Simulation summary

We ran DFT-r2SCAN on PtAg$_{7}$ (space group Fm$\bar{3}$m) and found that its bulk modulus is 121 GPa.
When manganese distannide (MnSn$_{2}$) (space group I4/mcm) is calculated with DFT-r2SCAN, the bulk modulus is 56 GPa.
We ran r2SCAN+U on cubic strontium titanium trioxide and found that its bulk modulus is 189 GPa. In experiments on it, the bulk modulus is 177 GPa (cubic perovskite, resonant ultrasound spectroscopy).
When ordered Sc$_{0.5}$Al$_{0.5}$N (space group Pna2$_{1}$) is calculated with DFT-r2SCAN, the bulk modulus is 166 GPa.
When VFeAs2 (space group P21/m) is calculated with DFT-r2SCAN, the bulk modulus is 96 GPa.
When γ-TiCu (space group P4/nmm) is calculated with DFT-r2SCAN, the bulk modulus is 145 GPa.
We ran DFT-r2SCAN on Zr6ON (space group P-31c) and found that its bulk modulus is 137 GPa.
When potassium hexafluorotantalate(V) (KTaF$_{6}$) (space group P4$_{2}$/mcm) is calculated with DFT-r2SCAN, the bulk modulus is 22 GPa.
When Zn$_{3}$In$_{2}$Te$_{6}$ (space group R3) is calculated with r2SCAN+rVV10, the bulk modulus is 37 GPa.
When Ca$_{4}$Al$_{2}$Si$_{2}$O$_{11}$ (space group C2) is calculated with r2SCAN+rVV10, the bulk modulus is 158 GPa.
When Rh$_{3}$Cu (space group I4/mmm) is calculated with DFT-r2SCAN, the bulk modulus is 249 GPa.
We ran DFT-r2SCAN on Ba$_{3}$Ta$_{4}$O$_{12}$ (space group Im$\bar{3}$m) and found that its bulk modulus is 204 GPa.
We ran r2SCAN+U on SrMnF$_{6}$ (space group R$\bar{3}$) and found that its bulk modulus is 17 GPa.
We ran DFT-r2SCAN on CaRhBi$_{2}$ (space group P4/nmm) and found that its bulk modulus is 51 GPa.
When ScHf$_{4}$TaGe$_{4}$ (space group Pm) is calculated with DFT-r2SCAN, the bulk modulus is 142 GPa.
When Cu$_{3}$Zn(P$_{2}$O$_{7}$)$_{2}$ (space group P1) is calculated with r2SCAN+U, the bulk modulus is 89 GPa.
We ran DFT-r2SCAN on Ti$_{2}$TaC$_{3}$ (space group P$\bar{3}$m1) and found that its bulk modulus is 285 GPa.
We ran DFT-r2SCAN on Ga2Se5 (space group C2/c) and found that its bulk modulus is 14 GPa.
When Ta2Te4O13 (space group Pc) is calculated with DFT-r2SCAN, the bulk modulus is 57 GPa.
We ran DFT-r2SCAN on BaCaMgP2 (space group P3m1) and found that its bulk modulus is 47 GPa.
We ran DFT-r2SCAN on Ag$_{2}$CdGeTe$_{2}$S$_{2}$ (space group C2) and found that its bulk modulus is 47 GPa.
We ran r2SCAN+rVV10 on Rb$_{3}$LaSb$_{2}$O$_{6}$ (space group P$\bar{3}$m1) and found that its bulk modulus is 41 GPa.
When CuCd$_{2}$AlS$_{4}$ (space group I$\bar{4}$) is calculated with DFT-r2SCAN, the bulk modulus is 72 GPa.
We ran DFT-PBEsol on AgZn$_{5}$ (space group P$\bar{6}$2m) and found that its bulk modulus is 104 GPa.
We ran DFT-r2SCAN on TiNb3C4 (space group Cmmm) and found that its bulk modulus is 300 GPa.
We ran DFT-r2SCAN on La3TbO6 (space group R-3) and found that its bulk modulus is 125 GPa.
We ran DFT-r2SCAN on Heusler Fe$_{2}$VSi and found that its bulk modulus is 209 GPa.
We ran r2SCAN+rVV10 on Ca$_{2}$Pd$_{3}$O$_{8}$ (space group C2/m) and found that its bulk modulus is 133 GPa.
We ran DFT-r2SCAN on BaFeF$_{4}$ (space group Cmc2$_{1}$) and found that its bulk modulus is 59 GPa.
We ran r2SCAN+rVV10 on Hf$_{3}$ZnN (space group Pm$\bar{3}$m) and found that its bulk modulus is 168 GPa.
We ran DFT-r2SCAN on stannite-type copper magnesium tin sulfide and found that its bulk modulus is 71 GPa.
We ran DFT-r2SCAN on V$_{5}$GaC$_{2}$ (space group Immm) and found that its bulk modulus is 230 GPa.